PBE+D3(BJ) gives BiSbS2 (P3m1, trigonal) a volume of 25.7 Å³/atom.
PET-OMAD-S (machine-learned potential) gives Ta2NbW2C5 (C2/m, monoclinic) a volume of 10.7 Å³/atom.
PBE+D3(BJ) gives Hf2S3Se (P3m1, trigonal) (+3% biaxial strain parallel to (0001)) a strain normal to the (0001) plane of -1.316 %.
GGA-PBE gives Dy2Fe14Al3 (R-3m, rhombohedral) a volume of 13.7 Å³/atom.
CHGNet 0.3.0 (machine-learned potential) predicts that Ge2Si3 (Cm, monoclinic) ((010) biaxial strain, ε∥ = -3%, ε⊥ = 0) has an energy relative to the unstrained cell of 22.45 meV/atom and a mean in-plane stress, positive in tension of -5.981 GPa.
GGA-PBEsol gives Y2InGaO6 (P-6m2) (+2% uniaxial strain along [1-100]) a volume of 13.3 Å³/atom.
PET-MAD-S 1.6 (machine-learned potential) predicts that InGa4AlAs6 (P3m1, trigonal) has a shear modulus (Hill average) of 36.67 GPa, a Young's modulus (Hill average) of 92.05 GPa, an elastic constant C11 of 115.2 GPa, an elastic constant C12 of 41.79 GPa, an elastic constant C13 of 27.82 GPa and an elastic constant C33 of 138.8 GPa.
PET-OMat-S (machine-learned potential) gives TiWO5 (Pmn2_1, orthorhombic) (+0.5% biaxial strain parallel to (010)) a volume of 13.7 Å³/atom.
LDA gives Sc2S2Se (P-3m1, trigonal) (remark: doubtful) a mean electron mass of 1.30 m_e.
r²SCAN+D3(BJ)-ATM gives rock-salt ZnO (Fm-3m) (+1% biaxial strain in the (001) plane, other dimensions held) (remark: without LO-TO splitting) a top optical phonon of 250 cm-1. In experiments on ZnO (P63mc), the highest zone-centre phonon is 552 cm⁻¹ (the silent B1 mode, at 10 K, by inelastic neutron scattering, on a single crystal).
GGA-PBEsol predicts that Pd2Ni2SiGe3 (Pm, monoclinic) has an energy of formation of -0.44 eV/atom.
GGA-PBE predicts that TaWC2 (P4/mmm, tetragonal) ((100) biaxial strain, ε∥ = +3.6%, ε⊥ = 0) has a density of states within about 0.2 eV of the Fermi level of 0.459 states/eV per atom, a mean Fermi velocity of 7.383 10⁵ m/s and a mean in-plane stress, positive in tension of 24.37 GPa.
PET-OMat-S (machine-learned potential) predicts that Fe3CoB4 (Pm, monoclinic) has a shear modulus (Hill average) of 144.0 GPa, a Young's modulus (Hill average) of 365.3 GPa, a Poisson's ratio (Hill average) of 0.269, a longitudinal speed of sound in a polycrystal of 8.017 km/s, a transverse speed of sound in a polycrystal of 4.510 km/s and an elastic Debye temperature of 749.9 K.
PBE+U predicts that Eu6Si5C2 (Pmmn, orthorhombic) has an energy of formation of -0.24 eV/atom.
GGA-PBEsol predicts that Ga4PbSi (R3m, rhombohedral) has a volume of 20.8 Å³/atom.
PET-OMAD-S+D3(BJ) (machine-learned potential) predicts that In3AlP4 (Pmm2) has a shear modulus (Hill average) of 32.17 GPa, a Young's modulus (Hill average) of 84.32 GPa, a Poisson's ratio (Hill average) of 0.311, a Vickers hardness (empirical estimate) of 4.857 GPa, a longitudinal speed of sound in a polycrystal of 5.160 km/s and a transverse speed of sound in a polycrystal of 2.705 km/s.